Calculated properties

formula  symmetry  case  observed  method  remark  result
Cd3Zn2TeSe4  Cm  -  -  r2SCAN+D3(BJ)-ATM  -  formation energy from the elements -0.7 eV per atom
In3Sn  P4/mmm  neutral indium-site vacancy (site 1 of 2), 32-atom cell  -  GGA-PBEsol  doubtful  D(E) averaged from about 0.4 eV below to about 0.4 eV above E_F 0.485 states/eV per atom
ScHCl  R-3m  free-standing 2D crystal, 3 layers  -  LDA  -  E_vac − E_F 4.1 eV
AgCuF3  Pnma  -  -  SevenNet-l3i5 (machine-learned potential)  -  compression modulus 69 GPa
Ca4Ru4B3C  I4mm  -  -  r²SCAN  -  volumetric mass density 4.019 g/cm³; mean nearest-neighbor separation 2.352 angstrom; a-axis lattice constant 5.598 angstrom; c-axis lattice parameter 16.06 angstrom; average distance between B and its 4 nearest neighbours 2.102 angstrom; average distance between C and its 4 nearest neighbours 2.019 angstrom
AuSn3  C2  neutral gold interstitial, 32-atom cell, Sn-rich  -  vdW-DF-cx  doubtful: it includes the strain energy of another functional's geometry  ΔE_f 1.0 eV
Mg4Bi3  I-43d  neutral bismuth-site vacancy, 28-atom cell  -  r²SCAN  -  mean outward relaxation of the nearest neighbours around the defect 0.241 angstrom; max. displacement of host atoms 0.311 angstrom
Pd2AgCuIn  R3m  gold atom occupying a silver lattice site, 1 in 7  -  r²SCAN  -  D(E) averaged from about 0.4 eV below to about 0.4 eV above E_F 0.458 states/eV per atom
Mn2CoAl  F-43m  Pb substituting for Al, 1 in 8  -  r²SCAN  doubtful: the run may have ended in a false, metastable or unconverged electronic or spin state  a-axis lattice constant 5.958 angstrom; avg. dopant–NN distance (8 neighbors) 2.680 angstrom; relative change in volume per atom 2.629 %
CrMo3C2N2  P3m1  -  -  GGA-PBEsol  -  D(E) averaged from about 0.2 eV below to about 0.2 eV above E_F 0.363 states/eV per atom; Voigt–Reuss–Hill shear modulus 254.7 GPa; isotropic Young's modulus in the Voigt–Reuss–Hill (VRH) scheme 622.3 GPa; single-crystal elastic constant C11 649.4 GPa; single-crystal elastic constant C12 190.5 GPa; single-crystal elastic constant C13 214.7 GPa
Sn2Se3  R-3m  neutral tin interstitial, 35-atom cell, Sn-rich  -  GAM  doubtful: it includes the strain energy of another functional's geometry  ΔE_f 1.9 eV
(10-10) HfNi3Ge2 surface  P6_3/mmc  3.5 Å film  -  GAM  -  D(E) averaged from about 0.2 eV below to about 0.2 eV above E_F 1.024 states/eV per atom
(10-10) MgSc2SnO6 surface  P-3m1  11.6 Å film  -  BLYP  -  IP 5.0 eV
Pb5SSe4  I4/m  -  -  PET-OMat-S (machine-learned potential)  without LO-TO splitting  maximum zone-center phonon frequency (no LO-TO splitting) 157 1/cm
La2Cu3MnGe4  C222  Sb substituting for Ge (site 1 of 3), 1 in 12  -  r²SCAN  -  D(E) averaged from about 0.4 eV below to about 0.4 eV above E_F 0.294 states/eV per atom; near-E_F spin polarization 12.73 %; total magnetization of the cell 12.31 Bohr magnetons; max. atomic spin moment m_s 3.967 Bohr magnetons
Mn4NiAuN2  P-6m2  palladium atom occupying a nickel lattice site, 1 in 4  -  OFR2  -  D(E) averaged from about 0.4 eV below to about 0.4 eV above E_F 0.597 states/eV per atom; near-E_F spin polarization -21.58 %; total magnetization of the cell 48.37 Bohr magnetons; max. atomic spin moment m_s 3.177 Bohr magnetons
(111) Rb2TaCl6 surface  Fm-3m  23.0 Å film  -  PET-MAD-S 1.6 (machine-learned potential)  -  specific surface energy 0.1 J/m^2
(100) Pd5Au4Ag2 surface  P-1  4.8 Å film  -  HSE  -  E_vac − E_F 5.1 eV
IrNiO4  -  (010) thin film, about 12 Å thick ({110} on the underlying tetragonal axes), with N for the outermost O  -  GGA-PBEsol  -  mean nearest-neighbor separation 1.885 angstrom; out-of-plane distance between the outermost atoms 11.85 angstrom; nearest-neighbour distance from a substitution site to the rest of the slab 1.845 angstrom
MnIr3Al2  P4/mmm  lead atom occupying an aluminum lattice site, 1 in 8  -  PBEsol+SOC  -  D(E) averaged from about 0.4 eV below to about 0.4 eV above E_F 0.418 states/eV per atom; total magnetization of the cell 0.101 Bohr magnetons; max. atomic spin moment m_s 3.636 Bohr magnetons; magnitude of the largest atomic orbital magnetic moment 0.058 Bohr magnetons
MgPd14In  P4/mmm  -  -  HISS  -  D(E) averaged from about 0.4 eV below to about 0.4 eV above E_F 0.681 states/eV per atom
Ti3NiAl6  Amm2  -  -  AM05  doubtful: it includes the strain energy of another functional's geometry  formation energy from the elements -0.3 eV per atom
RbLaS2  R-3m  neutral lanthanum-site vacancy, 28-atom cell  RbLaS2 (R-3m): band gap 3.84 eV (doped, band edge in photoluminescence excitation)  r²SCAN  -  calculated maximum gap around the Fermi energy 2.845 eV; calculated HOMO-LUMO gap 0.118 eV
In4AlGaP4Sb2  Cm  -  -  r²SCAN  -  m_h* (harmonic average over directions) 0.149 m_e; excess enthalpy over a mechanical mixture of Imm2 In2AlP2Sb and Imm2 In2GaP2Sb 0.248 meV atom⁻¹
SrMoO4  Cmcm  -  SrMoO4 (I41/a): formation enthalpy -369.8 kcal/mol (298 K)  GGA-PBEsol  -  formation energy from the elements -2.6 eV per atom
WMo3Se4Te4  Cm  free-standing 2D crystal, 1 layer  -  rVV10  -  m_h* (harmonic average over directions) 0.764 m_e
CaPd3S4  Pm-3n  phosphorus atom occupying a sulfur lattice site, 1 in 16  -  GGA-PBEsol  doubtful: the moment doesn't fit the electron count, so bands are partly filled on this k-mesh  total magnetization of the cell 0.778 Bohr magnetons; max. atomic spin moment m_s 0.256 Bohr magnetons
(111) Pd2P surface  Fm-3m  16.3 Å film  -  AM05  -  E_vac − E_F 4.3 eV
(100) ZrTi2In5 surface  I4/mmm  10.6 Å film  -  GGA-PBEsol  -  specific surface energy 1.3 J/m^2
CuGaW2O8  C2/c  -  -  HISS  -  calculated maximum gap around the Fermi energy 2.170 eV; calculated HOMO-LUMO gap 2.170 eV
(100) zircon-type HoVO4 surface  -  3.6 Å film  -  HSE  -  CBM depth below vacuum 3.2 eV
Te2As2S  C2/m  -  -  HSE06+D3(BJ)  -  calculated E_gap 0.8 eV